At the MACE-MPA-0 (machine-learned potential) level, monoclinic Pd3NiGe2Si2 in Pm (under uniaxial strain of -1.5% in the [100] direction) shows a cell volume per atom of 14.8 Å³/atom.
In the lab, unstrained InN (P63mc) shows a volume of 15.39 Å³/atom (diffraction). At the GFN1-xTB (tight binding) level, InN in F-43m (-2% uniaxial strain along [111]) shows a cell volume per atom of 17.3 Å³/atom.
At the rigid-ion Morse (force field) level, rhombohedral MgCoTi2O6 in R3 shows a cell volume per atom of 10.6 Å³/atom.
As measured, Bi (R-3m) has a volume of 34.99 Å³/atom (4 K, diffraction). At the DFT-PBE level, rhombohedral Bi in R-3m shows a cell volume per atom of 36.8 Å³/atom.
At the MACE-MPA-0 (machine-learned potential) level, orthorhombic ReAl6 in Cmcm shows a cell volume per atom of 16.1 Å³/atom.
At the MACE-MPA-0 (machine-learned potential) level, orthorhombic Ti2NbVO8 in Cmm2 (under uniaxial strain of +3.6% in the [010] direction) shows a cell volume per atom of 11.6 Å³/atom.
Experimentally, unstrained MgTi2O5 (Cmcm) has a volume of 11.37 Å³/atom (diffraction). According to rigid-ion Morse (force field), karrooite (MgTi2O5) (+2% equibiaxial strain in (100)) has a cell volume per atom of 11.9 Å³/atom.
According to PET-OMat-S (machine-learned potential), trigonal CdZnSe2 in P3m1 has a cell volume per atom of 26.7 Å³/atom.
As measured, unstrained AlAs (F-43m) has a volume of 22.67 Å³/atom (diffraction). According to PET-MAD-S 1.6 (machine-learned potential), zinc-blende AlAs in F-43m (under uniaxial strain of +4.5% in the [001] direction) has a cell volume per atom of 23.3 Å³/atom.
According to DFT-PBE, AgCu11Al4 in P-4m2 (at 3 GPa) has a cell volume per atom of 12.7 Å³/atom.
In the lab, AlPO4 (I-4) shows a volume of 12.94 Å³/atom (diffraction). At the DFT-PBEsol level, AlPO4 in I-4 shows a cell volume per atom of 15.7 Å³/atom.
At the DFT-PBEsol level, orthorhombic Ge3Si11 in Imm2 (under uniaxial strain of +3% in the [100] direction) shows a cell volume per atom of 20.9 Å³/atom.